DFT results

Calculations on hexagonal MoN (P6$_3$/mmc, hexagonal) with r²SCAN yield a volume of 10.0 Å³/atom. Experimentally, MoN (P63mc) has a volume of 10.01 Å³/atom (diffraction).

With r²SCAN, we obtain for trigonal AlWRu (P3m1, trigonal) a lattice constant a of 2.808 Å and a lattice constant c of 6.492 Å.

With HSE06@PBE, we obtain for cubic CdSe (F$\bar{4}$3m, cubic) a calculated widest gap near the Fermi level of 1.391 eV and a calculated gap between filled and empty levels of 1.391 eV. In experiments on it, the band gap is 1.7 eV (sphalerite, 300 K, direct).

Calculations on cubic NbNiSi (F$\bar{4}$3m, cubic) with GGA-PBE yield a density of states within about 0.2 eV of the Fermi level of 0.953 states/eV per atom and a mean Fermi velocity of 3.057 10⁵ m/s.

Calculations on a (11$\bar{2}$0)-oriented hexagonal perovskite CsMgCl$_3$ surface (d$_{slab}$ = 14.9 Å) with GGA-PBEsol (remark: doubtful: it includes the strain energy of another functional's geometry) yield a surface energy of 0.20 J/m2.

With rSCAN, we obtain for a (010)-oriented orthorhombic SnSi$_3$ surface (Fmm2, orthorhombic) (9.6 Å layer with hydrogen surface passivation) an ionization energy of 4.70 eV.

Calculations on Ta substituting for Zr in C15 ZrV2 (Fd-3m) (1 in 8) with r²SCAN (remark: doubtful) yield a density of states within about 0.4 eV of the Fermi level of 1.684 states/eV per atom.

Calculations on a (11$\bar{2}$0)-oriented trigonal B$_2$AlP$_2$As surface (P3m1, trigonal) (d$_{slab}$ = 5.2 Å) with GGA-PBE yield a surface energy of 0.98 J/m2.

With SevenNet-l3i5 (machine-learned potential), we obtain for a (110)-oriented tetragonal WP surface (I4$_1$md, tetragonal) (d$_{slab}$ = 4.5 Å) a surface energy of 1.35 J/m2.

With GGA-PBEsol, we obtain for a neutral N interstitial in Li2Sb2Se3S (P1) (32-atom cell) a largest shift of a host atom of 0.708 Å.

Calculations on Hg substituting for Li in Li4SrS2Br2 (P4/mmm) (1 in 16) with MACE-MPA-0 (machine-learned potential) yield a substitution energy of 2.54 eV.

Calculations on the (11-20) surface of ScTaC2 (R-3m) (6.3 Å film) with GGA-PBE (remark: doubtful: it includes the strain energy of another functional's geometry) yield a surface energy of 3.05 J/m2.